Computed values

monoclinic Mn4NiMgSr2O12 in C2/m, #12 by r²SCAN → volume per atom 12.6 Å3/atom
trigonal AlBe3N3 in P-31m, #162 by HSE06 → volume per atom 7.2 Å3/atom
monoclinic Ti7O8N3 in C2/m, #12 by r²SCAN → volume per atom 10.7 Å3/atom
monoclinic Li2I3 in C2/m, #12 by r²SCAN+D4 → volume per atom 30.4 Å3/atom
HfNb2S9 in P21/m, no spin by vdW-DF-cx → volume per atom 18.2 Å3/atom
rhombohedral Be8Pt2LuLi in R3m, #160 by r²SCAN → volume per atom 10.6 Å3/atom
FeO in C2/c by r²SCAN+U → volume per atom 10.3 Å3/atom [experimental value: FeO (R-3m): volume 10.04 Å³/atom (12 K, diffraction)]
Pr2ZnNiO6 in P21/c by r²SCAN → volume per atom 11.4 Å3/atom
orthorhombic SiC3 in Pnma, #62 by r²SCAN → volume per atom 16.4 Å3/atom
hexagonal Na3Ca4P3O15Te in P63, #173 by r²SCAN+rVV10 → volume per atom 13.0 Å3/atom
orthorhombic RuVB2 in Pmc21, #26 by r²SCAN → volume per atom 9.3 Å3/atom
spinel Rh2MgO4 by r²SCAN → volume per atom 11.2 Å3/atom [experimental value: volume 11.08 Å³/atom (diffraction)]